Calculated properties

r2SCAN run on KNbSe2 (space group #194) finished: electronic dielectric permittivity εel (r2SCAN meta-GGA) = 11.01
HSE06 run on Na2ZnGe5 (space group #122) finished: computed direct gap Eg^dir = 1.35 eV
r2SCAN run on Na2CaO (space group #129) finished: ΔHf = -1.53 eV per atom
r2SCAN+rVV10 run on Cs2MgH4 (space group #62) finished: average volume per atom = 24.4 Å^3/atom [experimental value: volume 23.59 Å³/atom (diffraction)]
r2SCAN run on KInCl3F (space group #59) finished: ΔHf = -1.98 eV per atom
r2SCAN run on ScPtGa (space group #62) finished: average volume per atom = 17.2 Å^3/atom
r2SCAN run on LuB12 (space group #225), wavelength: 633, thickness: 10 finished: CIE 1976 colour parameter b* = -6, C* (CIE L*C*h) = 6, integrated solar absorptance A_sol of an optically flat surface = 51 %, T_vis (10 nm film) = 47 %, energy width of the hyperbolic regime = 0.00 eV
a calculation of masses (PBEsol's bands fitted to HSE06's, without spin-orbit coupling) run on ZrS3 (space group #11) finished: HSE06 conduction-band complexity factor = 2.8, conduction-band DOS effective mass from HSE06 = 1.48 m_e, me* (HSE06, lightest direction) = 0.33 m_e, me* (HSE06, heaviest direction) = 10.42 m_e, minimum same-k energy spacing from the lowest conduction band to the next near the conduction band minimum in HSE06 = 0.50 eV, assured HSE06 conduction-band complexity factor = 2.8
HSE06 run on SbO2F (space group #15) finished: computed band gap = 3.31 eV
PBEsol run on Sc2PtZn (space group #225) finished: calculated density = 8.30 g/cm^3, density of states at the Fermi level = 0.53 per eV per atom
HSE06 run on LiLuTi2O6 (space group #146) finished: computed band gap = 5.40 eV
r2SCAN+rVV10, averaged at 300 K run on Ba2TiSnO6 (space group #225) finished: mean hole effective mass mh* = 1.90 m_e